First-principles data

Q: What does DFT-PBEsol give for a neutral O vacancy (4-fold site) in Sc6BiO12 in R-3 (38-atom cell)?
A: The density of states N(E) averaged over approximately EF ± 0.4 eV is 0.000 states/eV per atom.

Q: What does hybrid DFT (HSE06) give for a neutral strontium monovacancy in orthorhombic SrMg2In6 in Immm, no. 71 (36-atom simulation cell)?
A: The density of states N(E) averaged over approximately EF ± 0.4 eV is 0.323 states/eV per atom.

Q: What does OFR2 give for triclinic Sr3Ag3Zn7Ga in P1, no. 1 (far configuration)?
A: The density of states N(E) averaged over approximately EF ± 0.4 eV is 0.442 states/eV per atom.

Task: estimate the DFT (r2SCAN) result for triclinic Pt2Au4GaSn5 in P1, no. 1 (far configuration).
Answer: density of states N(E) averaged over approximately EF ± 0.4 eV 0.360 states/eV per atom and pair interaction energy E_int (negative values indicate attraction) -0.029 eV

Q: What does optB88-vdW give for tetragonal dihafnium silicide in I4/mcm, no. 140?
A: The density of states N(E) averaged over approximately EF ± 0.4 eV is 0.471 states/eV per atom.

Task: estimate the HSE06+D3(BJ) result for trigonal HfZrSe2Te2 in P3m1, no. 156.
Answer: density of states N(E) averaged over approximately EF ± 0.4 eV 0.137 states/eV per atom

Q: What does optB86b-vdW give for a platinum substitutional on germanium in L12 Ni3Ge (sublattice concentration 1/8)?
A: The density of states N(E) averaged over approximately EF ± 0.4 eV is 0.986 states/eV per atom.

Q: What does DFT (LDA) give for orthorhombic ZrCoSi in Pnma, no. 62?
A: The density of states N(E) averaged over approximately EF ± 0.4 eV is 0.721 states/eV per atom.

Task: estimate the DFT-PBEsol result for orthorhombic FeBiO4 in Cmmm, no. 65.
Answer: density of states N(E) averaged over approximately EF ± 0.4 eV 0.452 states/eV per atom, spin polarization around the Fermi energy -42.38 % and largest local magnetic moment (spin contribution) 2.201 Bohr magnetons

Task: estimate the MGGAC result for tetragonal Au2Cu2Sn in P4/mbm, no. 127.
Answer: density of states N(E) averaged over approximately EF ± 0.4 eV 0.258 states/eV per atom

Task: estimate the DFT (LDA) result for a neutral tantalum monovacancy in tetragonal TaNb2Rh3 in P4/mmm, no. 123 (24-atom simulation cell).
Answer: density of states N(E) averaged over approximately EF ± 0.4 eV 0.767 states/eV per atom

Task: estimate the SG4 result for a magnesium substitutional on silver (next to 12 Ag) in rhombohedral Ag3Cu2 in R-3m, no. 166 (sublattice concentration 1/21).
Answer: density of states N(E) averaged over approximately EF ± 0.4 eV 0.295 states/eV per atom

Task: estimate the HISS result for a neutral Pd vacancy (site 3 of 3) in La2Pd4CuGa3 in P-4m2 (30-atom cell).
Answer: density of states N(E) averaged over approximately EF ± 0.4 eV 0.506 states/eV per atom

Task: estimate the optPBE-vdW result for monoclinic SrAg2 in C2/c, no. 15.
Answer: density of states N(E) averaged over approximately EF ± 0.4 eV 0.393 states/eV per atom

Task: estimate the r2SCAN+SOC result for a neutral copper-on-germanium antisite in trigonal CaYCu2Ge2 in P-3m1, no. 164 (24-atom simulation cell).
Answer: density of states N(E) averaged over approximately EF ± 0.4 eV 0.420 states/eV per atom

Q: What does AM05 give for a neutral zirconium monovacancy (14-fold site) in cubic Zr4O in Pm-3m, no. 221 (40-atom simulation cell)?
A: The density of states N(E) averaged over approximately EF ± 0.4 eV is 0.862 states/eV per atom.

Task: estimate the DFT (r2SCAN) result for a neutral boron interstitial defect in cubic ordered Mg0.5Zn0.5Ni2 in F-43m, no. 216 (24-atom simulation cell).
Answer: density of states N(E) averaged over approximately EF ± 0.4 eV 0.847 states/eV per atom

Task: estimate the rev-vdW-DF2 result for Y8Si3Te3Se in R-3m.
Answer: density of states N(E) averaged over approximately EF ± 0.4 eV 0.399 states/eV per atom

Task: estimate the DFT-PBEsol result for a neutral platinum-on-aluminum antisite in tetragonal Y2PtAl in P4/mmm, no. 123 (32-atom simulation cell).
Answer: density of states N(E) averaged over approximately EF ± 0.4 eV 0.525 states/eV per atom

Task: estimate the v2-sregTM result for orthorhombic TiHf2NbO8 in Pmm2, no. 25.
Answer: density of states N(E) averaged over approximately EF ± 0.4 eV 0.156 states/eV per atom

Q: What does r2SCAN+rVV10 give for an indium substitutional on tungsten (site 2 of 2) in trigonal TaNbW2Se8 in P3m1, no. 156 (sublattice concentration 1/8) (remark: doubtful: the cells may differ in a second way, such as a distortion that only some of them made, so their differences needn't come from the stated change)?
A: The density of states N(E) averaged over approximately EF ± 0.4 eV is 0.469 states/eV per atom.

Q: What does DFT (r2SCAN) give for a germanium substitutional on tin (8-fold site) in monoclinic In5Ga2Sn4 in C2/m, no. 12 (sublattice concentration 1/12)?
A: The density of states N(E) averaged over approximately EF ± 0.4 eV is 0.442 states/eV per atom.

Task: estimate the hybrid DFT (HSE06) result for a cadmium substitutional on tin in A15 Ta3Sn (doped with 12.5% cadmium).
Answer: density of states N(E) averaged over approximately EF ± 0.4 eV 0.796 states/eV per atom

Task: estimate the HSE03 result for cubic MgLaRh4 in F-43m, no. 216.
Answer: density of states N(E) averaged over approximately EF ± 0.4 eV 0.726 states/eV per atom

Task: estimate the hybrid DFT (HSE06) result for a phosphorus substitutional on antimony in tetragonal Ca4InSb in P4/mmm, no. 123 (sublattice concentration 1/4).
Answer: density of states N(E) averaged over approximately EF ± 0.4 eV 0.247 states/eV per atom

Q: What does DFT (r2SCAN) give for a neutral indium monovacancy (site 2 of 2) in trigonal Ca9In3N2 in P-3m1, no. 164 (28-atom simulation cell) (remark: doubtful: the average over energy may be far from the value at the Fermi level itself, and can even change the other way)?
A: The density of states N(E) averaged over approximately EF ± 0.4 eV is 0.635 states/eV per atom.

Q: What does HISS give for a gallium substitutional on germanium (3-fold site) in monoclinic Ca3Ag2Ge4 in C2/m, no. 12 (sublattice concentration 1/12)?
A: The density of states N(E) averaged over approximately EF ± 0.4 eV is 0.294 states/eV per atom.

In experiments on VAu4 (I4/m), the ordered moment is 1 μB (for V, pulsed-field magnetization).
Task: estimate the DFT-PBEsol result for VAu4 in Fmmm.
Answer: density of states N(E) averaged over approximately EF ± 0.4 eV 0.653 states/eV per atom and largest local magnetic moment (spin contribution) 1.160 Bohr magnetons

Task: estimate the HISS result for a silver substitutional on copper (site 1 of 2) in tetragonal RhCu3 in I4/mmm, no. 139 (sublattice concentration 1/24).
Answer: density of states N(E) averaged over approximately EF ± 0.4 eV 0.270 states/eV per atom

Task: estimate the hybrid DFT (HSE06) result for orthorhombic Mg12Ag2AlGa in Cmmm, no. 65.
Answer: density of states N(E) averaged over approximately EF ± 0.4 eV 0.290 states/eV per atom

Q: What does hybrid DFT (HSE06) give for tetragonal SrPdSn3 in I4mm, no. 107?
A: The density of states N(E) averaged over approximately EF ± 0.4 eV is 0.279 states/eV per atom.

Q: What does DFT (LDA) give for monoclinic Ni3Ge2 in P2/c, no. 13?
A: The density of states N(E) averaged over approximately EF ± 0.4 eV is 0.505 states/eV per atom.